Computed values

HP2-SiS2 (P21/c), Re substitutional on Si (site 3 of 3), 1 in 12 by DD-RSH-CAM → calculated widest gap in the density of states around EF 2.757 eV, calculated electronic gap between occupied and empty levels 2.757 eV, total magnetic moment per cell 1 μB, maximum atom-resolved spin moment 0.609 μB
rhombohedral Zn2InAl3O8 (R-3m), Cd substitutional on In, 1 in 4 by HSE06 → calculated widest gap in the density of states around EF 3.563 eV, calculated electronic gap between occupied and empty levels 0.000 eV, total magnetic moment per cell 1 μB, maximum atom-resolved spin moment 0.117 μB
monoclinic Cd3Zn4O7 (Cm) by HSE06 → calculated widest gap in the density of states around EF 1.603 eV, calculated electronic gap between occupied and empty levels 1.603 eV
hexagonal LiBaP (P63/mmc), neutral interstitial F, 24-atom cell by DD-RSH-CAM → calculated widest gap in the density of states around EF 1.409 eV, calculated electronic gap between occupied and empty levels 0.000 eV
Ag2ZnSiTe4 (I-4), Bi substituting for Si, 1 in 5 by HSE06 → calculated widest gap in the density of states around EF 0.891 eV, calculated electronic gap between occupied and empty levels 0.568 eV, total magnetic moment per cell 1 μB, maximum atom-resolved spin moment 0.122 μB
rhombohedral Sr3Lu4O9 (R3) by HSE06 → calculated widest gap in the density of states around EF 4.993 eV, calculated electronic gap between occupied and empty levels 4.993 eV
monoclinic Be2Ge2PAs3 (C2) by HSE06 → calculated widest gap in the density of states around EF 1.318 eV, calculated electronic gap between occupied and empty levels 1.318 eV
monoclinic Cr3Mn3O8 (C2/m) by HSE06 (remark: not the ground state) → calculated widest gap in the density of states around EF 2.082 eV, calculated electronic gap between occupied and empty levels 2.082 eV, maximum atom-resolved spin moment 4.239 μB
hexagonal Mg2Mo3O8 (P63mc), Na substitutional on Mg (6-fold site), 1 in 4 by r²SCAN+D3(BJ) (remark: doubtful: this method may have relaxed the cell to another structure than the given one) → calculated widest gap in the density of states around EF 0.986 eV, calculated electronic gap between occupied and empty levels 0.000 eV
rhombohedral NbGaF6 (R-3) by HSE06 → calculated widest gap in the density of states around EF 4.146 eV, calculated electronic gap between occupied and empty levels 4.146 eV
rhombohedral ScGa3Al3N7 (R3m), Si substitutional on Ga (site 1 of 3), 16.7% Si by PBEsol → calculated widest gap in the density of states around EF 0.582 eV, calculated electronic gap between occupied and empty levels 0.000 eV
In4Se3S (P-6m2), Te substituting for Se (site 2 of 3), 1 in 18 by HSE06+D3(BJ) → calculated widest gap in the density of states around EF 1.231 eV, calculated electronic gap between occupied and empty levels 1.231 eV
LaGaSe2 (Pm), Te substituting for Se (next to 1 Ga), 12.5% Te by HSE06 → calculated widest gap in the density of states around EF 1.026 eV, calculated electronic gap between occupied and empty levels 1.026 eV
triclinic LuWO4Cl (P-1), neutral Lu self-interstitial, 28-atom cell by HSE06 (remark: doubtful) → calculated widest gap in the density of states around EF 2.686 eV, total magnetic moment per cell 3 μB
tetragonal CdHgZn2S4 (P-42m) by HSE06 → calculated widest gap in the density of states around EF 2.007 eV, calculated electronic gap between occupied and empty levels 2.007 eV
monoclinic Pb5Cd2Se2Te5 (Cm), Sb substitutional on Te (site 2 of 5), 1 in 15 by HSE06 → calculated widest gap in the density of states around EF 0.424 eV, calculated electronic gap between occupied and empty levels 0.000 eV
hexagonal ZnTe (P6422), Ni substitutional on Zn, 1 in 12 by r²SCAN+rVV10 (remark: doubtful: the moment doesn't fit the electron count, so bands are partly filled on this k-mesh) → calculated widest gap in the density of states around EF 0.428 eV, calculated electronic gap between occupied and empty levels 0.000 eV; vs observed: undoped ZnTe (F-43m): band gap = 2.26 eV
Ga5Al3Sb8 (Cmm2), Si substituting for Sb (next to 3 Al and 1 Ga), 1 in 16 by HSE06 → calculated widest gap in the density of states around EF 0.995 eV, calculated electronic gap between occupied and empty levels 0.000 eV
rhombohedral Na2SrSnI6 (R3), Te substitutional on I (site 1 of 2), 1 in 18 by r²SCAN+D3(BJ) → calculated widest gap in the density of states around EF 2.476 eV, calculated electronic gap between occupied and empty levels 0.498 eV
chalcopyrite ZnSnAs2 (I-42d), Na substitutional on Zn, 1 in 8 by HISS → calculated widest gap in the density of states around EF 0.650 eV, calculated electronic gap between occupied and empty levels 0.000 eV, maximum atom-resolved spin moment 0.121 μB; vs observed: undoped ZnSnAs2 (chalcopyrite, I-42d): band gap = 0.73 eV (300 K)
tetragonal Fr2PtH2 (I4/mmm) by HISS → calculated widest gap in the density of states around EF 2.179 eV, calculated electronic gap between occupied and empty levels 2.179 eV
trigonal CsScCdCl6 (P312), neutral Cd self-interstitial, 27-atom cell by HISS → calculated widest gap in the density of states around EF 3.018 eV, calculated electronic gap between occupied and empty levels 2.770 eV
monoclinic AlNbO4 (C2/m), La substituting for Nb, 1 in 6 by HISS → calculated widest gap in the density of states around EF 5.618 eV, calculated electronic gap between occupied and empty levels 5.618 eV
LiNbO3-type ZnSnO3, Ru substitutional on Sn, 1 in 8 by r2SCAN (remark: doubtful: the run may have ended in a false, metastable or unconverged electronic or spin state) → calculated widest gap in the density of states around EF 1.049 eV, calculated electronic gap between occupied and empty levels 0.000 eV; vs observed: undoped ZnSnO3 (R3c): band gap = 3.4 eV
monoclinic Ga2Se3, Co substitutional on Ga (site 2 of 2), 1 in 12 by CAM-B3LYP (remark: doubtful) → calculated widest gap in the density of states around EF 2.810 eV; vs observed: undoped Ga2Se3 (β, Cc): band gap = 1.98 eV (300 K, electrical)
Ta2Mo3S10, free-standing 2D crystal by HISS+SOC → calculated widest gap in the density of states around EF 1.274 eV, calculated electronic gap between occupied and empty levels 0.000 eV
orthorhombic AlB4N5 (Imm2), neutral Al-on-B antisite (site 2 of 2), 50-atom cell by HSE06 → calculated widest gap in the density of states around EF 4.617 eV, calculated electronic gap between occupied and empty levels 4.617 eV
monoclinic In3AlN4 (Pm) by HSE06 → calculated widest gap in the density of states around EF 1.361 eV, calculated electronic gap between occupied and empty levels 1.361 eV
rhombohedral Sc6InN7 (R-3) by GW (G₀W₀@r²SCAN) → calculated widest gap in the density of states around EF 1.658 eV, calculated electronic gap between occupied and empty levels 1.658 eV
tetragonal In4P2AsSb (I-4), Se substitutional on As, 1 in 5 by HSE06 → calculated widest gap in the density of states around EF 0.599 eV, calculated electronic gap between occupied and empty levels 0.000 eV
triclinic BiGaO3 (P-1), neutral Bi-site vacancy, 30-atom cell by r²SCAN+D4 → calculated widest gap in the density of states around EF 2.140 eV, calculated electronic gap between occupied and empty levels 0.759 eV
monoclinic ZnTiNb2O8 (P2), neutral O-site vacancy (site 3 of 4), 24-atom cell by HSE06 → calculated widest gap in the density of states around EF 2.640 eV, calculated electronic gap between occupied and empty levels 1.230 eV